At the r2SCAN+U+rVV10 level, Fe2Nb4O13 (No. 2) shows a maximum magnetic moment on an individual atom of 3.99 Bohr magnetons, a magnetisation μ0M of 0.00 T and an E(lowest non-FM order) − E(FM) of -13.3 meV per magnetic atom.

At the r2SCAN level, B2In3Ti4 (No. 12) shows a maximum magnetic moment on an individual atom of 1.03 Bohr magnetons, a magnetisation μ0M of 0.00 T, a magnitude of the spin polarization at the Fermi level of 0.00 % and an E(lowest non-FM order) − E(FM) of -25 meV per magnetic atom.

At the r2SCAN+U level, CoCuMgO3 (No. 129) shows a maximum magnetic moment on an individual atom of 2.61 Bohr magnetons, a magnetisation μ0M of 0.41 T, a magnitude of the spin polarization at the Fermi level of 100 % and an E(lowest non-FM order) − E(FM) of -34 meV per magnetic atom.

According to r2SCAN, BaMn3Se4 (No. 63) has a maximum magnetic moment on an individual atom of 4.43 Bohr magnetons, a magnetisation μ0M of 0.00 T and an E(lowest non-FM order) − E(FM) of -88 meV per magnetic atom.

At the r2SCAN level, V8BC13H13Se16 (No. 143) (remark: the magnetic order is undecided) shows a maximum magnetic moment on an individual atom of 1.25 Bohr magnetons, a magnetisation μ0M of 0.14 T, a magnitude of the spin polarization at the Fermi level of 74 % and an E(lowest non-FM order) − E(FM) of 0.0 meV per magnetic atom.

At the r2SCAN level, Ca3IrO5 (No. 15) shows a maximum magnetic moment on an individual atom of 0.45 Bohr magnetons, a magnetisation μ0M of 0.00 T and an E(lowest non-FM order) − E(FM) of -3 meV per magnetic atom.

In the lab, MnO2 (P42/mnm) shows an ordered moment of 2.34 μB (rutile, for Mn, neutron scattering). According to r2SCAN, β-MnO2 has a maximum magnetic moment on an individual atom of 2.39 Bohr magnetons, a magnetisation μ0M of 0.00 T and an E(lowest non-FM order) − E(FM) of -58.8 meV per magnetic atom.

According to r2SCAN+U+rVV10, O5Sn2V (No. 14) has a maximum magnetic moment on an individual atom of 1.46 Bohr magnetons, a magnetisation μ0M of 0.00 T and an E(lowest non-FM order) − E(FM) of -15 meV per magnetic atom.

According to r2SCAN+U, MnZr2O5 (Cmcm) has a maximum magnetic moment on an individual atom of 4.14 Bohr magnetons, a magnetisation μ0M of 0.00 T and an E(lowest non-FM order) − E(FM) of -7 meV per magnetic atom.

At the r2SCAN+U level, F6Mn2Pb (No. 31) shows a maximum magnetic moment on an individual atom of 4.22 Bohr magnetons, a magnetisation μ0M of 0.00 T and an E(lowest non-FM order) − E(FM) of -23 meV per magnetic atom.

At the r2SCAN level, FeCoNi2Al2 (P-3m1) shows a maximum magnetic moment on an individual atom of 3.08 Bohr magnetons, a magnetisation μ0M of 0.00 T, a magnitude of the spin polarization at the Fermi level of 0.00 % and an E(lowest non-FM order) − E(FM) of -13.1 meV per magnetic atom.

According to r2SCAN+U, 1T-Li2NiO2 has a maximum magnetic moment on an individual atom of 1.69 Bohr magnetons, a magnetisation μ0M of 0.00 T and an E(lowest non-FM order) − E(FM) of -1 meV per magnetic atom.

According to r2SCAN+U, BaCuFeO3 (No. 33) has a maximum magnetic moment on an individual atom of 3.67 Bohr magnetons, a magnetisation μ0M of 0.00 T and an E(lowest non-FM order) − E(FM) of -132 meV per magnetic atom.

According to r2SCAN+U+rVV10, Cl8Mo2Ni (No. 12) has a maximum magnetic moment on an individual atom of 1.95 Bohr magnetons, a magnetisation μ0M of 0.00 T and an E(lowest non-FM order) − E(FM) of -18 meV per magnetic atom.

At the r2SCAN level, Bi8Ni12O37 (No. 195) shows a maximum magnetic moment on an individual atom of 0.11 Bohr magnetons, a magnetisation μ0M of 0.04 T, a magnitude of the spin polarization at the Fermi level of 59 % and an E(lowest non-FM order) − E(FM) of 24 meV per magnetic atom.

At the r2SCAN level, La3Ta2Zr5 (No. 6) (remark: the magnetic order is undecided) shows a maximum magnetic moment on an individual atom of 0.16 Bohr magnetons, a magnetisation μ0M of 0.00 T, a magnitude of the spin polarization at the Fermi level of 6 % and an E(lowest non-FM order) − E(FM) of 0.0 meV per magnetic atom.

According to r2SCANh, KNi2O6Sr2 (No. 15) has a maximum magnetic moment on an individual atom of 1.99 Bohr magnetons, a magnetisation μ0M of 0.00 T and an E(lowest non-FM order) − E(FM) of -6 meV per magnetic atom.

According to r2SCAN, GaIn2O6V (No. 187) (remark: the magnetic order is undecided) has a maximum magnetic moment on an individual atom of 1.47 Bohr magnetons, a magnetisation μ0M of 0.20 T and an E(lowest non-FM order) − E(FM) of 0.0 meV per magnetic atom.

At the r2SCAN level, Ba2O7Ru2 (No. 46) shows a maximum magnetic moment on an individual atom of 1.40 Bohr magnetons, a magnetisation μ0M of 0.00 T and an E(lowest non-FM order) − E(FM) of -96 meV per magnetic atom.

According to r2SCAN+rVV10, BiMnRhSe4 (No. 11) has a maximum magnetic moment on an individual atom of 4.27 Bohr magnetons, a magnetisation μ0M of 0.00 T and an E(lowest non-FM order) − E(FM) of -39 meV per magnetic atom.

According to HSE06, FeO3Rh (No. 194) has a maximum magnetic moment on an individual atom of 3.75 Bohr magnetons, a magnetisation μ0M of 0.00 T and an E(lowest non-FM order) − E(FM) of -274 meV per magnetic atom.

According to r2SCAN+U, Cr4Cu8Ge7O24 (No. 10) has a maximum magnetic moment on an individual atom of 2.42 Bohr magnetons, a magnetisation μ0M of 0.00 T and an E(lowest non-FM order) − E(FM) of -31 meV per magnetic atom.

According to r2SCAN, LiMnC (P4/nmm) has a maximum magnetic moment on an individual atom of 2.47 Bohr magnetons, a magnetisation μ0M of 0.00 T, a magnitude of the spin polarization at the Fermi level of 0.00 % and an E(lowest non-FM order) − E(FM) of -92 meV per magnetic atom.

At the r2SCAN level, K2Ba3Nb2Re2O13 (Cmcm) shows a maximum magnetic moment on an individual atom of 1.22 Bohr magnetons, a magnetisation μ0M of 0.00 T and an E(lowest non-FM order) − E(FM) of -193 meV per magnetic atom.